Computed values

Calculations on MgZn2-type ScOs2 with DFT-HSE06 yield a net magnetic moment of 0.1 μB per atom.
Calculations on KV2O4(IO3)3 in Ima2 with PBE0 yield a volume of 16 Å³ per atom. Experimentally, KV2O4(IO3)3 (Ima2) has a volume of 15.30 Å³/atom (293 K, diffraction).
Calculations on Tl2Te in C2/c with DFT-PBEsol yield a formation energy of -0.2 eV per atom. When it is measured, the formation enthalpy is -19.2 kcal/mol (298 K).
With DFT-r2SCAN, we obtain for orthorhombic BeSiN2 in Pna21 an isotropic shear modulus of 187 GPa, an isotropic Young's modulus of 444 GPa, an elastic constant C11 of 524 GPa, an elastic constant C12 of 123 GPa, an elastic constant C13 of 79.4 GPa and an elastic constant C33 of 541 GPa.